At the PET-OMat-S (machine-learned potential) level, trigonal CeOTe in P3m1 (under biaxial strain of +0.8% in the (11$\bar{2}$0) plane) shows an E$_{strained}$ − E$_{unstrained}$ of 0.415 meV per atom and a half-trace of the in-plane stress tensor (compression negative) of 0.339 GPa.
According to GGA-PBEsol, α-cesium lead bromide (sheared by +4.5% between the [110] and [001] axes) (remark: without LO-TO splitting) has a highest Γ-point phonon frequency of 95 cm^-1.
According to GGA-PBEsol, trigonal V$_{2}$Te$_{3}$ in P$\bar{3}$1c has a total magnetic moment per atom of 0.68 μB per atom.
According to GGA-PBE, trigonal InPN$_{2}$ in P3m1 (cell parameters taken from InBN$_{2}$) has a density of states N(E) averaged over approximately E$_{F}$ ± 0.2 eV of 0.426 states/eV per atom and a mean Fermi speed of 3.266 10⁵ m/s.
At the revTPSS level, hexagonal CdH$_{2}$O$_{2}$ shows an orientationally averaged effective hole mass (harmonic average) of 1.120 m₀.
At the GGA-PBEsol level, NiAl in Pnma shows a density of states N(E) averaged over approximately E$_{F}$ ± 0.2 eV of 0.372 states/eV per atom.
According to r²SCAN, Ta2AsP in Imm2 (+4.5% uniaxial strain along [010]) has an E$_{strained}$ − E$_{unstrained}$ of 22.74 meV per atom and a uniaxial stress (tension positive) of 9.950 GPa.
According to GGA-PBEsol, monoclinic Cd$_{2}$Sn$_{2}$S$_{3}$Se in Cm (under 4 GPa) has an average volume per atom of 21.2 Å3/atom.
At the GGA-PBE level, orthorhombic MgCd$_{2}$Zn$_{3}$O$_{6}$ in C222 (sheared by +4.5% between the [100] and [010] axes) shows an E$_{strained}$ − E$_{unstrained}$ of 4.580 meV per atom and a shear stress component of 2.358 GPa.
According to GGA-PBE, CrGeTe2 in Pnnm has a cell parameter a of 6.799 angstrom, a lattice parameter b of 7.314 angstrom, a unit-cell edge length c of 4.098 angstrom, a density of 6.190 g/cm³, an avg. NN distance r$_{NN}$ of 2.873 angstrom and a min. Ge–1NN distance of 2.927 angstrom.
According to PBE+D3, Mg3Cd2O5 in Immm (remark: doubtful: it includes the strain energy of another functional's geometry) has an enthalpy of formation of -2.02 eV/atom.
In the lab, Y2Si2O7 (P21/m) shows a volume of 12.79 Å³/atom (diffraction). At the MACE-MPA-0+D3(BJ) (machine-learned potential) level, y-yttrium disilicate shows an average volume per atom of 13.0 Å3/atom.
According to optB88-vdW, RuPd2Co3Si3 in Amm2 has a total magnetic moment per atom of 0.24 μB per atom.
According to PET-MAD-S 1.6 (machine-learned potential), trigonal In$_{3}$Al$_{3}$N$_{5}$P in P3m1 has a bulk elastic modulus of 142 GPa.
According to GGA-PBE, an atomically thin sheet of V$_{2}$O$_{2}$ClBr (ε$_{biax}$ = +0.8% in plane) has a density of states at the Fermi energy of 0.857 states/eV per atom, a near-E$_{F}$ spin polarization of 100 %, a highest spin moment of any atom of 1.860 μB, an E$_{strained}$ − E$_{unstrained}$ of 0.834 meV per atom and an average in-plane stress (tensile positive) of 0.756 N/m.
At the HSE06 level, trigonal lanthanum yttrium oxide (LaYO$_{3}$) in P3m1 (under 10 GPa) shows a calculated smallest direct gap of 5.899 eV.
As measured, unstrained Bi2Te3 (R-3m) has a smallest direct gap of 0.18 eV. According to LDA, rhombohedral bismuth telluride (Bi$_{2}$Te$_{3}$) in R$\bar{3}$m (under biaxial strain of -2% in the (0001) plane) has a calculated smallest direct gap of 0.331 eV.
At the r²SCAN level, TiTa2NbC4 in P2/m (+0.75% biaxial strain in the (001) plane) shows a cell parameter a of 5.475 angstrom, a lattice parameter b of 3.166 angstrom, a unit-cell edge length c of 5.422 angstrom, a density of 10.33 g/cm³, an avg. NN distance r$_{NN}$ of 2.222 angstrom and a min. Ta–1NN distance of 2.217 angstrom.
In the lab, unstrained W0.5Mo0.5Se2 (alloy, P63/mmc) shows a smallest direct gap of 1.6 eV (80 K, reflectance). At the HSE06@PBE level, orthorhombic ordered W$_{0.5}$Mo$_{0.5}$Se$_{2}$ in Pmma (under biaxial strain of -2% in the (100) plane) shows a calculated smallest direct gap of 1.343 eV.
According to GGA-PBEsol, GeSi7C8 in P3m1 has an average volume per atom of 10.5 Å3/atom.
According to PET-OMat-S+D3(BJ) (machine-learned potential), hexagonal ordered GaSe$_{0.25}$S$_{0.75}$ in P$\bar{6}$m2 has a bulk elastic modulus of 35 GPa.
According to PBE+D3(BJ), trigonal WMo$_{3}$S$_{7}$Se in P3m1 (under biaxial strain of -1% in the (0001) plane) has a strain component in the direction normal to (0001) of 0.354 %.
At the GGA-PBE level, RbCu4S3 in P4/mmm shows an average volume per atom of 18.6 Å3/atom.
At the GGA-PBE level, hexagonal ZrTaAlC in P$\bar{6}$m2 shows a density of 8.210 g/cm³, an avg. NN distance r$_{NN}$ of 2.399 angstrom, a cell parameter a of 3.186 angstrom and a unit-cell edge length c of 28.64 angstrom.